Computed values

Ti3TaZn2 in P-3m1 by hybrid DFT (HSE06) → average DOS within approximately ±0.2 eV of the Fermi level 0.890 states/eV per atom, arithmetic mean of the Voigt and Reuss shear moduli 63.37 GPa, VRH-averaged elastic modulus E 164.3 GPa, elastic constant C11 221.6 GPa, elastic constant C12 115.5 GPa, elastic constant C13 75.58 GPa
orthorhombic ZrTiCu in Imma, no. 74 by DFT (PBEsol) → average DOS within approximately ±0.2 eV of the Fermi level 1.541 states/eV per atom, arithmetic mean of the Voigt and Reuss shear moduli 39.64 GPa, VRH-averaged elastic modulus E 107.3 GPa, direction-averaged Drude plasma frequency 3.608 eV, product of resistivity and electron mean free path, averaged over directions 8.908 10⁻¹⁶ Ω m², Poisson's ratio (Voigt–Reuss–Hill average) 0.354
tetragonal Cd₄SbAsBr₂ in I4̄, no. 82 by DFT (LDA) (remark: doubtful: it includes the strain energy of another functional's geometry) → E_form -0.33 eV atom⁻¹
tetragonal ordered Ge₀.₂Si₀.₈ in I4̄m2, no. 119 by hybrid DFT (HSE06) → lowest optical phonon frequency at Γ (imaginary shown as negative) 89.34 cm-1
tetragonal BeAg₂SnTe₄ in I4̄2m, no. 121 by PET-OMat-S (machine-learned potential) → elastic constant C44 20.99 GPa, Poisson's ratio (Voigt–Reuss–Hill average) 0.331, longitudinal sound velocity vl (polycrystalline) 3.296 km s⁻¹, aggregate shear-wave velocity VS 1.656 km s⁻¹, elastic Debye temperature θD 176.0 K
orthorhombic KSiO₂H in Cmcm, no. 63 by DFT (r2SCAN) (remark: without LO-TO splitting) → highest optical phonon frequency at Γ 2177 cm-1
δ′-NbN in P63/mmc by DFT (r2SCAN) → cell length a 2.969 Å, c-axis lattice parameter 5.581 Å, mass per unit volume 8.332 g/cm3, nearest-neighbor distance averaged over all atoms 2.210 Å, shortest bond length from N to its first coordination sphere 2.210 Å, longest center-to-vertex distance in the N coordination polyhedron 2.210 Å; vs experiment: a = 2.968, c = 5.548 Å (hexagonal); NbN (B1 (NaCl), Fm-3m): density 8.43 g/cm³
trigonal ordered Cd₁.₅Hg₀.₅BeTe₃ in P3m1, no. 156 by hybrid DFT (HSE06) → E_form -0.42 eV atom⁻¹
trigonal ordered Mg₀.₂₅Cd₀.₅Zn₀.₂₅S in P3m1, no. 156 by DFT (r2SCAN) → directional harmonic mean hole mass ⟨1/mh*⟩⁻¹ 0.568 m_e
tetragonal AgCd₂AlTe₄ in I4̄2m, no. 121, -1.5% biaxial strain in the (001) plane by PET-OMAD-S (machine-learned potential) → lowest optical phonon frequency at Γ (imaginary shown as negative) 38.19 cm-1
monoclinic ordered Sc₀.₅Al₀.₂₅Ga₀.₂₅N in C2/m, no. 12, -1.2% biaxial strain in the (001) plane by DD-r2SCANH → calculated minimum vertical band gap 3.062 eV
WRh7 in Fm-3m by DFT (r2SCAN) → mass per unit volume 13.50 g/cm3, nearest-neighbor distance averaged over all atoms 2.699 Å, cell length a 7.634 Å, average distance from the W site to its 12 nearest neighbors 2.699 Å
cubic MgCaAuAg in F4̄3m, no. 216 by r2SCAN+SOC → average DOS within approximately ±0.2 eV of the Fermi level 0.426 states/eV per atom, mean Fermi velocity ⟨vF⟩ 8.230 10⁵ m/s
rhombohedral TlAsS₂ in R3m, no. 160 by LC-ωPBE+SOC → calculated bandgap 5.19 eV; vs experiment: TlAsS2 (lorandite, P21/c): band gap 1.8 eV
rhombohedral Ga₅Al₂P₃Sb₄ in R3m, no. 160, at 1.5 GPa by PBE0 → calculated bandgap 0.81 eV
tetragonal Au₃Hg₂In₃Te₈ in P4̄, no. 81, on the lattice of Ag3Hg2In3Te8 by DFT (PBEsol) → lowest optical phonon frequency at Γ (imaginary shown as negative) 16.09 cm-1
rutile germanium dioxide, +1.6% uniaxial strain along [001], other dimensions held by evGW@r2SCAN → calculated minimum vertical band gap 4.472 eV; vs experiment: unstrained GeO2 (rutile, P42/mnm): band gap 4.68 eV
HfSi5C6 in R3 by evGW@r2SCAN → calculated minimum vertical band gap 3.162 eV
chalcopyrite lithium thioindate in I4̄2d, no. 122 by PET-OMat-S (machine-learned potential) → mean atomic volume 23.3 Å³/atom; vs experiment: LiInS2 (Pna21): volume 22.43 Å³/atom (diffraction)
hexagonal WTaRu₆ in P6̄m2, no. 187 by DFT (LDA) → average DOS within approximately ±0.2 eV of the Fermi level 1.301 states/eV per atom
Ta3NbRh4 in I4/mmm by DFT (r2SCAN) → lowest optical phonon frequency at Γ (imaginary shown as negative) 73.40 cm-1
tetragonal MgZrGa₂ in P4/mmm, no. 123 by vdW-DF-C09 → lowest optical phonon frequency at Γ (imaginary shown as negative) 127.1 cm-1
cubic RuRhInSn in F4̄3m, no. 216 by PET-OMat-S (machine-learned potential) → mean atomic volume 17.0 Å³/atom
rhombohedral Ru₂CoCu in R3̄m, no. 166 by TM → average DOS within approximately ±0.2 eV of the Fermi level 1.184 states/eV per atom, mean Fermi velocity ⟨vF⟩ 3.533 10⁵ m/s, spin polarization near the Fermi level -2.89 %, maximum local spin moment 1.379 Bohr magnetons
ScAsSe3 in P21/m by DFT (PBEsol) → average distance from the As site to its 6 nearest neighbors 2.712 Å
monoclinic In₂AlAs₃ in Cm, no. 8, on the lattice of In2AlSb3 by DFT (r2SCAN) → average DOS within approximately ±0.2 eV of the Fermi level 0.324 states/eV per atom
tetragonal Ru₂Si₃ (ruthenium sesquisilicide) in I4/mmm, no. 139, on the lattice of Ru2Al3 by DFT (LDA) → average DOS within approximately ±0.2 eV of the Fermi level 0.878 states/eV per atom
orthorhombic Cu₂GeSe₃ (copper germanium selenide) in Cmc2₁, no. 36 by hybrid DFT (HSE06) (remark: doubtful: it includes the strain energy of another functional's geometry) → total-energy difference E − E_Imm2 3.24 meV per atom
VSeCl in C2/m, on the lattice of VSCl by HSE06+D3(BJ) (remark: doubtful: the run may have ended in a false, metastable or unconverged electronic or spin state) → average DOS within approximately ±0.2 eV of the Fermi level 0.155 states/eV per atom, spin polarization near the Fermi level -29.33 %, maximum local spin moment 0.451 Bohr magnetons
monoclinic ordered AlSb₀.₂₅P₀.₇₅ in P2₁, no. 4 by HISS → lowest optical phonon frequency at Γ (imaginary shown as negative) 90.94 cm-1
tetragonal ScZrCu₂ in P4mm, no. 99 by MACE-MPA-0 (machine-learned potential) → elastic constant C44 58.36 GPa, Poisson's ratio (Voigt–Reuss–Hill average) 0.308, longitudinal sound velocity vl (polycrystalline) 4.821 km s⁻¹, aggregate shear-wave velocity VS 2.538 km s⁻¹, elastic Debye temperature θD 326.1 K
tetragonal Ag₂NaAsSe₄ in I4̄, no. 82 by HSEsol → conduction-band effective mass 0.17 m_e